r2SCAN meta-GGA run on Mg11Zn4CrS16 in I4/mmm finished: volume per atom = 17 Å³/atom
r2SCAN meta-GGA run on Mg3Ga8Al2Sn3P16 in P23 finished: volume per atom = 22 Å³/atom
r²SCAN+rVV10 run on Ga₃AsSe₃ in #25 finished: volume per atom = 24 Å³/atom
r²SCAN+rVV10 run on Mg₄HfTi₃N₈ in #12 finished: volume per atom = 10 Å³/atom
r2SCAN meta-GGA run on LaMnTi2O6 in Pmc21 finished: volume per atom = 11 Å³/atom
HSE06 hybrid DFT run on K3Zr(SO4)3F in R3 finished: volume per atom = 15 Å³/atom
HSE06+D3 run on chalcopyrite CuBSe₂ finished: volume per atom = 16 Å³/atom
r²SCAN+rVV10 run on Mg₃In₄ in #139 finished: volume per atom = 23 Å³/atom
r2SCAN meta-GGA run on Li₃AcN₂ in #206 finished: volume per atom = 14 Å³/atom
r2SCAN meta-GGA run on Sc11Hg4B20 in P-3m1 finished: volume per atom = 12 Å³/atom
HSE06+D3 run on LuAlTe₃ in #62 finished: volume per atom = 32 Å³/atom
r2SCAN meta-GGA run on Rh2Ge3Te3 in R-3 finished: volume per atom = 23 Å³/atom
r2SCAN meta-GGA run on Fe₅AlSb₂ in #139 finished: volume per atom = 17 Å³/atom
r2SCAN meta-GGA run on Zr₄As₅ in #164 finished: volume per atom = 22 Å³/atom
r²SCAN+rVV10 run on NaSbO₂(OH)₂ in #2 finished: volume per atom = 11 Å³/atom
r²SCAN+U run on TiGe₂V₂O₁₀ in #136 finished: volume per atom = 10 Å³/atom
r2SCAN meta-GGA run on Sm₂ZrS₅ in #62 finished: volume per atom = 21 Å³/atom
r2SCAN meta-GGA run on Sb2O3 in P21/c finished: volume per atom = 18 Å³/atom [experiment: Sb2O3 (Fd-3m): volume = 17.17 Å³/atom (diffraction)]
HSE06+D3 run on Ba₃Sn(PF₆)₈ in #8 finished: volume per atom = 14 Å³/atom
r2SCAN meta-GGA run on Ba₅Hf₂S₁₁ in #2 finished: volume per atom = 28 Å³/atom
HSE06 hybrid DFT run on TlGaO3 in P63/mmc finished: volume per atom = 12 Å³/atom
r2SCAN meta-GGA run on Rb₂PaTaO₆ in #225 finished: volume per atom = 15 Å³/atom
HSE06 hybrid DFT run on Ni₅O₆ in #12 finished: volume per atom = 10 Å³/atom
r²SCAN+rVV10 run on BeCdPo₂ in #122 finished: volume per atom = 31 Å³/atom
r2SCAN meta-GGA run on 3C-SiC in #216 finished: volume per atom = 10 Å³/atom [experiment: volume = 10.35 Å³/atom (diffraction)]
revTPSS run on V₂GeSiAs₂ in #115 finished: volume per atom = 14 Å³/atom
r2SCAN meta-GGA run on Na₂SiTe₃ in #132 finished: volume per atom = 38 Å³/atom
r²SCAN+rVV10 run on Rb₅K₂Ag₈V₅O₂₀ in #5 finished: volume per atom = 16 Å³/atom
r²SCAN+U+rVV10 run on Cu₂NiO₄ in #15 finished: volume per atom = 10 Å³/atom
r2SCAN meta-GGA run on Lu₁₅In₄HfN₂₀H in #160 finished: volume per atom = 13 Å³/atom
HSE06 hybrid DFT run on K₂MgTiO₄ in #82 finished: volume per atom = 16 Å³/atom
r²SCAN+rVV10 run on SnV₂Br₆ in #150 finished: volume per atom = 29 Å³/atom